{"formula": "monoclinic HgAu2SiS3Te", "sg": "Cm, #8", "case": "(001)-plane biaxial strain: +0.75%", "xc": "HSE06 hybrid DFT", "cell volume per atom [Å^3/atom]": 26.6}
{"formula": "rhombohedral InCsBr2", "sg": "R-3m, #166", "case": "(0001)-plane biaxial strain: +0.75%", "xc": "r2SCAN meta-GGA", "cell volume per atom [Å^3/atom]": 42.5}
{"formula": "monoclinic Al2In2N3Sb", "sg": "Cm, #8", "xc": "HISS+SOC", "cell volume per atom [Å^3/atom]": 16.4}
{"formula": "orthorhombic Ni6CuNb", "sg": "Cmmm, #65", "xc": "HSE06 hybrid DFT", "cell volume per atom [Å^3/atom]": 11.4}
{"formula": "orthorhombic NaK2I3", "sg": "Immm, #71", "xc": "r2SCAN meta-GGA", "cell volume per atom [Å^3/atom]": 41.0}
{"formula": "HgO2", "sg": "Pa-3", "xc": "r2SCAN+D4", "cell volume per atom [Å^3/atom]": 13.6, "measured": "HgO2 (Pbca): volume = 14.62 Å³/atom (diffraction)"}
{"formula": "NaLi2O3", "sg": "R32", "xc": "MACE-MPA-0 (machine-learned potential)", "cell volume per atom [Å^3/atom]": 10.9}
{"formula": "cubic GaInScY", "sg": "F-43m, #216", "xc": "DFT (PBEsol)", "cell volume per atom [Å^3/atom]": 21.9}
{"formula": "rhombohedral V3TiO6", "sg": "R3, #146", "xc": "HISS", "cell volume per atom [Å^3/atom]": 10.2}
{"formula": "orthorhombic SnMg2GeN4", "sg": "Pmn2_1, #31", "case": "-1.5% uniaxial deformation along [100]", "xc": "DFT-LDA", "cell volume per atom [Å^3/atom]": 12.3}
{"formula": "orthorhombic BiLa3As2", "sg": "Immm, #71", "xc": "r2SCAN+SOC", "cell volume per atom [Å^3/atom]": 32.0}
{"formula": "tetragonal SnCu4", "sg": "I4/m, #87", "xc": "r2SCAN meta-GGA", "cell volume per atom [Å^3/atom]": 13.5}
{"formula": "fluorite calcium fluoride", "case": "+1% uniaxial deformation along [110]", "xc": "WC", "cell volume per atom [Å^3/atom]": 13.3, "measured": "unstrained CaF2 (Fm-3m): volume = 13.50 Å³/atom (100 K, diffraction)"}
{"formula": "monoclinic Al5Cu2Ru3", "sg": "P2/m, #10", "xc": "MACE-MPA-0 (machine-learned potential)", "cell volume per atom [Å^3/atom]": 13.4}
{"formula": "tetragonal InPd7", "sg": "I4/mmm, #139", "case": "+3% uniaxial deformation along [100]", "xc": "r2SCAN meta-GGA", "cell volume per atom [Å^3/atom]": 15.5}
{"formula": "triclinic Rb2Sb2SSe3", "sg": "P1, #1", "xc": "DFT (PBEsol)", "cell volume per atom [Å^3/atom]": 34.7}